DFT results

[r2SCAN+rVV10] tetragonal BiOI (P4/nmm): ΔH_f = -1.1 eV/atom
[r2SCAN+D3] spinel Sn3N4: orientation-averaged shear modulus G = 108 GPa, E (polycrystalline average) = 274 GPa, isotropic Poisson ratio ν = 0.263, single-crystal elastic constant C11 = 288 GPa, single-crystal elastic constant C12 = 145 GPa, single-crystal elastic constant C13 = 145 GPa [observed: shear modulus 64 GPa (γ, spinel, nanoindentation)]
[r2SCAN+D4] rock-salt LiF: highest Γ phonon frequency (with NAC) = 663 cm^-1, Γ-point LO phonon wavenumber = 663 cm^-1 [observed: zone-centre LO phonon 659 cm⁻¹ (NaCl type)]
[r2SCAN] pyrochlore Y2Ti2O7 (Fd-3m): volume per atom = 12 Å³ per atom [observed: volume 11.70 Å³/atom (293 K, diffraction)]